DFT results

At the DFT-HSE06 level, Hf2AlN MAX phase (P63/mmc) shows an average volume per atom of 15.7 Å³ per atom. According to r2SCAN+rVV10, MgB4 (Pnma, no. 62) has an average volume per atom of 8.9 Å³ per atom. Experiment gives it a volume of 9.04 Å³/atom (diffraction). According to r2SCAN+rVV10, BiScTe3 (R3m) has an average volume per atom of 32.4 Å³ per atom. According to r2SCAN+rVV10, BaAs2S4 (P1) has an average volume per atom of 25.7 Å³ per atom. According to DFT-r2SCAN, CaCu2In (Pmma) has an average volume per atom of 19.1 Å³ per atom. According to DFT-r2SCAN, ThMn2Co3 (P6/mmm) has an average volume per atom of 15.2 Å³ per atom. At the DFT-r2SCAN level, ordered W0.75Mo0.25 (Fm-3m, no. 225) shows an average volume per atom of 15.8 Å³ per atom. At the DFT-r2SCAN level, Mg6InGa3 (P21/m) shows an average volume per atom of 20.0 Å³ per atom. According to DFT-HSE06, orthorhombic Ca2Sn has an average volume per atom of 32.3 Å³ per atom. According to DFT-r2SCAN, Ag2CuSbS4 (I-42m, no. 121) has an average volume per atom of 22.4 Å³ per atom. According to DFT-r2SCAN, Zr3ZnO (Cmcm, no. 63) has an average volume per atom of 16.9 Å³ per atom. According to DFT-r2SCAN, β-Li3PO4 has an average volume per atom of 9.6 Å³ per atom. In the lab, it shows a volume of 9.72 Å³/atom (diffraction). At the DFT-HSE06 level, Y4Zr3O12 (P1, no. 1) shows an average volume per atom of 13.2 Å³ per atom. At the DFT-r2SCAN level, ZrCoBi (F-43m, no. 216) shows an average volume per atom of 19.7 Å³ per atom. According to DFT-r2SCAN, Mn3PdS6 (R-3, no. 148) has an average volume per atom of 18.0 Å³ per atom. At the DFT-r2SCAN level, cubic Laves phase ScFe2 shows an average volume per atom of 14.5 Å³ per atom. Experimentally, it has a volume of 14.53 Å³/atom (diffraction).